crystal  symmetry  case  theory  remark  result  experiment
tetragonal Al<sub>2</sub>Ir  P4/mmm, #123  -  PBE  -  density of states within about 0.4 eV of the Fermi energy 0.329 states/eV per atom; orientationally averaged unscreened plasma frequency 6.610 eV; Drude plasma frequency for light polarized in the basal plane 7.134 eV; free-carrier plasma energy in the c direction 5.411 eV; (ρλ)_avg over directions 11.84 10⁻¹⁶ Ω m²; bulk resistivity × MFP, basal plane 10.49 10⁻¹⁶ Ω m²  -
monoclinic In<sub>2</sub>BAlN<sub>4</sub>  Cm, #8  -  PBE  -  mass per unit volume 5.697 g cm⁻³; average nearest-neighbor distance 1.803 Å; unit-cell parameter a 11.47 Å; lattice parameter b 3.214 Å; length of lattice vector c 5.667 Å; β (conventional cell) 115.6 deg  -
Cd3ZnSe2Te2  Cm  -3% uniaxial strain along [001], other dimensions held  LDA  -  hole effective mass (harmonic mean over directions) 0.187 m_0; ΔE vs. the undeformed cell 6.725 meV atom⁻¹; longitudinal stress in uniaxial tension (+) or compression (−) -2.529 GPa  -
cubic ZrTiIr<sub>4</sub>  F-43m, #216  -  PBEsol  -  unit-cell parameter a 7.279 Å; mass per unit volume 15.64 g cm⁻³; average nearest-neighbor distance 2.718 Å; shortest bond length from Ir to its first coordination sphere 2.568 Å; longest Ir bond length in the first coordination shell 2.579 Å  -
FeCoZnSi  F-43m  -  BLYP  -  atomic volume 13 Å3/atom  -
hexagonal YCr<sub>6</sub>Ge<sub>6</sub>  P6/mmm, #191  -  PBEsol  -  unit-cell parameter a 5.039 Å; length of lattice vector c 8.223 Å; mass per unit volume 7.684 g cm⁻³; average nearest-neighbor distance 2.545 Å; shortest bond length from Ge to its first coordination sphere 2.516 Å; longest Ge bond length in the first coordination shell 3.173 Å  a = 5.169, c = 8.279 Å (HfFe6Ge6-type, powder X-ray diffraction)
orthorhombic Cd<sub>3</sub>Se<sub>2</sub>Te  Immm, #71  -  PET-MAD-S 1.6 (machine-learned potential)  -  enthalpy of formation -0.6 eV/atom  -
rutile MnF2  P42/mnm  -  PBE  doubtful: it relaxed to a cell whose proportions differ from the given one's by over 8%  computed minimum vertical band gap 2.159 eV  band gap 9.0 eV (rutile)
tetragonal TiWRh<sub>2</sub>  P4/mmm, #123  -  PBEsol  -  density of states within about 0.2 eV of the Fermi energy 0.887 states/eV per atom; mean Fermi speed 4.111 10⁵ m/s  -
cubic Lu<sub>2</sub>AgTl  Fm-3m, #225  under 3 GPa  PBEsol  -  unit-cell parameter a 7.091 Å; mass per unit volume 12.34 g cm⁻³; average nearest-neighbor distance 3.070 Å; shortest bond length from Tl to its first coordination sphere 3.070 Å; longest Tl bond length in the first coordination shell 3.070 Å; volumetric strain -3.450 %  -
hexagonal Nb<sub>4</sub>AlC<sub>3</sub>  P6<sub>3</sub>/mmc, #194  -  PBEsol  -  density of states within about 0.4 eV of the Fermi energy 0.303 states/eV per atom  -
monoclinic InGaSb<sub>2</sub>  Cm, #8  -  PBE  -  atomic volume 33 Å3/atom  -
triclinic Zr<sub>2</sub>HfTiO<sub>8</sub>  P1, #1  +0.5% isotropic strain within the (100) plane  SevenNet-l3i5 (machine-learned potential)  -  atomic volume 12 Å3/atom  -
trigonal TaSi<sub>2</sub>C<sub>3</sub>  P3m1, #156  -1% isotropic strain within the (0001) plane  PBEsol  -  lattice strain perpendicular to the (0001) planes 0.463 %  -
W<sub>3</sub>S<sub>5</sub>Se  -  2D form  PBEsol  -  average electron effective mass 0.32 m_0  -
tetragonal HfO<sub>2</sub> (hafnium dioxide)  P4<sub>2</sub>/nmc, #137  -  PBE  -  lowest zone-centre optic mode frequency (negative when imaginary) 63.71 cm-1  -
orthorhombic iron disulphide  -  +1.6% axial strain along [001] at fixed cross-section  PBE  -  ΔE vs. the undeformed cell 2.997 meV atom⁻¹; longitudinal stress in uniaxial tension (+) or compression (−) 4.616 GPa  -
α-tungstic oxide  P4/ncc, #130  -  PBEsol  -  atomic volume 14 Å3/atom  volume 13.74 Å³/atom (diffraction)
monoclinic HfSn<sub>3</sub>S<sub>8</sub>  C2/m, #12  +1% isotropic strain within the (100) plane  r²SCAN+D3(BJ)  -  hole effective mass (harmonic mean over directions) 0.715 m_0; ΔE vs. the undeformed cell 2.166 meV atom⁻¹; average in-plane stress (tensile positive) 1.560 GPa  -
orthorhombic LaTaN<sub>2</sub>O  Fmmm, #69  -2% axial strain in the [010] direction  PBEsol  -  computed bandgap energy 0.6 eV  unstrained LaTaN2O (perovskite): optical gap 2.0 eV (powder, from absorption onset wavelength, diffuse reflectance)
rhombohedral InAlPSb  R3m, #160  -  PBE  -  density of states within about 0.2 eV of the Fermi energy 0.074 states/eV per atom  -
spinel CuCr<sub>2</sub>Se<sub>4</sub>  -  -  PBEsol  doubtful: it includes the strain energy of another functional's geometry  enthalpy of formation -0.4 eV/atom  -
rhombohedral ZrNb<sub>5</sub>N<sub>6</sub>  R32, #155  +4.5% isotropic strain within the (10-10) plane  PET-MAD-S 1.6 (machine-learned potential)  -  ΔE vs. the undeformed cell 74.39 meV atom⁻¹; average in-plane stress (tensile positive) 24.28 GPa  -
Si2CGe  P-4m2  -1% uniaxial strain along [110]  r²SCAN  -  ΔE vs. the undeformed cell 0.944 meV atom⁻¹; longitudinal stress in uniaxial tension (+) or compression (−) -1.877 GPa  -